Simulation summary

## H4FeO2Br2 (C2/m), spins 90° spiral
DFT-PBEsol results
electronic DOS in a window of about ±0.4 eV centered on the Fermi energy: 0.321 states/eV per atom
maximum local spin moment: 3.496 μB
total energy with respect to the ferromagnetically initialised state: -0.563 meV per Fe atom

## La₄SbP₂Te (P2/m)
DFT (LDA) results
cell volume per atom: 29.3 Å^3/atom

## LaTlS2 (R-3m), P2/m order with 50% unlike pairs
RPA@r2SCAN results
energy relative to the R3̄m ordering: 0.123 meV atom⁻¹

## Ga₂Al₃BAs₆ (Cm)
PET-OMAD-S (machine-learned potential) results
cell volume per atom: 21.2 Å^3/atom

## B2 PuTe
DFT-PBEsol results
lattice parameter a: 3.730 Å
ρ: 11.89 g/cm³
average nearest-neighbor distance: 3.231 Å
expt.: PuTe (NaCl type, Fm-3m): density 10.33 g/cm³ (X-ray density)

## CuAg2NbS3Te (Cm), Cm order with 67% unlike pairs
DFT-HSE06 results
cell volume per atom: 27.0 Å^3/atom

## Na₂AuBi₃ZrS₈ (C2/m)
DFT-r2SCAN results
E_f: -0.85 eV per atom

## PuRu₂Si₂ (Fmmm), +2.4% biaxial strain in the (001) plane
DFT-PBEsol results
remark: not the ground state
electronic DOS in a window of about ±0.4 eV centered on the Fermi energy: 1.751 states/eV per atom
maximum local spin moment: 4.897 μB
E_strain: 15.96 meV atom⁻¹
average in-plane stress (σ_xx + σ_yy)/2 (tensile > 0): 6.619 GPa

## Mg₂NiAl (P6₃/mmc)
AM05 results
electronic DOS in a window of about ±0.2 eV centered on the Fermi energy: 0.342 states/eV per atom

## Mn2AlB2 MAB phase (Cmmm), +2.4% biaxial strain in the (100) plane
DFT-PBEsol results
computed energy band gap: 0.00 eV
expt.: unstrained Mn2AlB2 (Cmmm): band gap 0 eV (metallic, no gap)

## CsCrSb₂S₇ (C2)
SevenNet-l3i5 (machine-learned potential) results
cell volume per atom: 32.8 Å^3/atom

## Ge₂Sb₂Se₅ (Cm), +0.5% uniaxial strain along [100]
GW (G0W0 from HSE06) results
remark: doubtful
computed minimum direct energy gap: 0.248 eV